Benchmark for C2H2Cu3I2N3 (P2/c)

Volume. Calculations give 16.37 Å³/atom with r²SCAN+rVV10. Experiment gives 17.23 Å³/atom (90 K, diffraction).